| Crystal | Symmetry | System | Theory | Result | measured |
|---|---|---|---|---|---|
| monoclinic KHgClF₂ | Pm, monoclinic | - | r2SCAN meta-GGA | modulus of elasticity in shear 10 GPa; tensile modulus 26 GPa | - |
| tetragonal K₃Zn₂MnF₉ | P4/mmm, tetragonal | - | r²SCAN+U | enthalpy of formation -2.91 eV atom⁻¹ | - |
| tetragonal Fe₂TiSi | P4/mmm, tetragonal | - | r2SCAN meta-GGA | ρ 6.90 g/cm^3; energy above the lowest-energy combination of other phases 114 meV per atom; cohesive energy 5.08 eV atom⁻¹; N(EF) 0.06 per eV per atom | - |
| rutile RuO₂ | - | - | r2SCAN meta-GGA | ρ 7.03 g/cm^3; energy above the lowest-energy combination of other phases -208 meV per atom; cohesive energy 5.19 eV atom⁻¹ | density 7.05 g/cm³, cohesive energy 5.02 eV per atom (heats of formation) |
| orthorhombic TiTaO₄ | Cmmm, orthorhombic | - | r²SCAN+rVV10 | theoretical energy band gap 0.00 eV | - |
| tetragonal K₂CaH₄ | I4/mmm, tetragonal | - | r2SCAN meta-GGA | total magnetic moment per atom 0.00 μB/atom | - |
| NiPtSi | P-62m | - | r2SCAN meta-GGA | ρ 12.39 g/cm^3; energy above the lowest-energy combination of other phases 25 meV per atom; cohesive energy 5.62 eV atom⁻¹; N(EF) 0.23 per eV per atom | - |
| Li2MnF6 | P6222 | - | r2SCAN meta-GGA | volume per atom 24.5 A^3/atom | Li2MnF6 (P-3m1): volume 10.44 Å³/atom (diffraction) |
| orthorhombic BaCaMgTe₂Se | Cmcm, orthorhombic | - | r2SCAN meta-GGA | volume per atom 32.1 A^3/atom | - |
| SrAl2P2 | P63/mmc | - | HSE06 hybrid DFT | theoretical smallest direct band-gap energy Eg,dir 2.06 eV; ρ 2.98 g/cm^3; energy above the lowest-energy combination of other phases 43 meV per atom | - |
| orthorhombic Sr₂Bi₂Fe₄O₁₁ | Amm2, orthorhombic | - | r2SCAN meta-GGA | enthalpy of formation -1.90 eV atom⁻¹ | - |
| tetragonal Cr₅GaSi₂ | I4/mcm, tetragonal | double counting: fixed, kelvin: 600 | PBEsol+DMFT at 600 K with a fixed double counting | relative DMFT spectral weight of the magnetic ions at the poorer gap edge (taken as 0 for no gap or a gap set by a wide band) 0.0 % | - |